According to DD-r²SCANH with spin-orbit coupling, K3AuSe2 (R-3c) has a calculated Eg of 4.1 eV. At the r2SCAN level, a neutral vacant oxygen site (Va_O) in monoclinic K4Be3O5 (C2/c) (O-rich) shows a defect formation enthalpy ΔHf of 6.5 eV. According to r²SCAN+U, triclinic Na12Co4(CO3)4(PO4)3(SeO4) (P1) has a mass per unit volume of 3.22 g cm⁻³ and a decomposition energy (negative if stable) of 37 meV/atom. At the r2SCAN level, tetragonal TiCd (P4/nmm) shows an atomic volume of 19 Å³ per atom. Measurements on it find a volume of 18.88 Å³/atom (diffraction). According to r2SCAN, orthorhombic Nd2Nb3Si4 (Pnma) has a shear modulus of 90 GPa and a Young modulus of 220 GPa. At the r²SCAN+rVV10 level, AgHg2GaSe4 (I-42m) shows a mass per unit volume of 6.95 g cm⁻³, a decomposition energy (negative if stable) of 14 meV/atom and a cohesive energy (E_coh) of 2.67 eV per atom. According to r²SCAN+rVV10, the tetragonal Li2HgSiSe4(001) surface (I-42m) has an E_surf of 0.5 J/m2. According to r2SCAN, the tetragonal Ti5Mn4Ag(001) surface (P4/mmm) (remark: on the Ti side of (001), with the saddle 2.63 eV below the gas) has an activation barrier Ea for dissociative adsorption of N2(g) calculated with the r2SCAN functional of 0.00 eV. According to r2SCAN, the trigonal Y8BiSc18N27(10-12) surface (P-3m1) has an E_surf of 2.4 J/m2. At the a Pourbaix diagram (r²SCAN, with tabulated energies of ions and oxides) level, triclinic Hf8Ti15OsO48 (P1) (pH: 7) shows a Gibbs free energy relative to the stable Pourbaix phases at 1.23 V and pH 7 of 0.05 eV per atom, a fraction of atoms, not counting oxygen and hydrogen, that pass into solution or the gas phase at pH 7 and a potential of 1.23 V of 4 % and a V(O-containing solid products)/V(parent) at pH 7, E = 1.23 V of 0.9. According to r²SCAN+U, monoclinic Ca2MnZrO6 (P21/c) has a largest atomic magnetic moment of 2.60 μ_B, a saturation magnetization of 0.00 T and an energy by which FM order is favored over the best competing order of -6 meV per magnetic atom. At the HSE06 level, cubic Th3As4 (I-43d) shows a calculated Eg of 0.6 eV. Measurements on it find a band gap of 0.43 eV (experimental value quoted from the Gmelin handbook). According to r²SCAN+rVV10, monoclinic Pb2GeTe2Se2 (P21/m) has an atomic volume of 30 Å³ per atom. At the the study of a defect in HSE06 (with r²SCAN's lattice and size correction) level, a tantalum atom occupying a zirconium lattice site (Ta_Zr) in triclinic Er4Zr3O12 (P-1) (remark: 4f levels left out) shows a depth of the defect donor level from the conduction band edge (HSE06 hybrid functional) of 1.06 eV, a defect acceptor charge transition level (CTL) relative to EV from the HSE06 hybrid functional of 5.32 eV and an ionisation energy of the defect's deepest level with respect to the nearer band edge (HSE06) of 1.06 eV. At the RPBE level, SrCa2Ag (Cmcm) (compare: elements) shows a RPBE equilibrium volume of 38.95 Å³ per atom, an energy of formation E_f at the RPBE level of -0.187 eV per atom and a maximum local magnetic moment (RPBE) of 0.00 μ_B. According to band alignment in G0W0 (on r²SCAN's bands), the (010) surface of M'-YTaO4 (P2/c) has a quasiparticle ionisation energy (IE) from G_0W_0 of 9.07 eV and a G0W0 electron affinity of the most stable surface of 2.79 eV. At the r2SCAN level, tetragonal Ga2GeS (I-42d) shows an atomic volume of 22 Å³ per atom. At the PBEsol level, a dilute Mn solute in Hf5Si4 (P41212) shows a solution energy of Mn of 0.46 eV, a solution energy of Mn at the solubility limit of 0.79 eV and a Mn impurity relaxation volume Ω_rel of -10.6 Å³. At the r2SCAN level, the (100) surface of Ca2Zr3O8 (C2/m) shows a semilocal electron affinity χ = E_vac − EC of 0.31 eV and an ionization energy (IE) calculated with a semilocal XC functional of 4.64 eV. According to r²SCAN+U, a neutral vacant oxygen site (Va_O) in monoclinic Ca2TiWO6 (P21/c) has a total magnetic moment change ΔM upon vacancy formation of 0.00 μ_B. At the r2SCAN level, wurtzite ZnTe shows a ΔHf of -0.6 eV per atom. Measurements on ZnTe (F-43m) find a formation enthalpy of -28.5 kcal/mol (298 K). At the r²SCAN+rVV10 level, the (310) surface of Mg (P4132) shows an E_surf of 0.8 J/m2. In experiments on Mg (P63/mmc), the mean surface energy is 0.79 J/m². At the PBEsol level, the cubic Co7Pt(110) surface (Fm-3m) shows an E_surf of 2.7 J/m2. According to optB86b-vdW, the (101) surface of TiTe3 (P21/m) has an E_surf of 0.3 J/m2.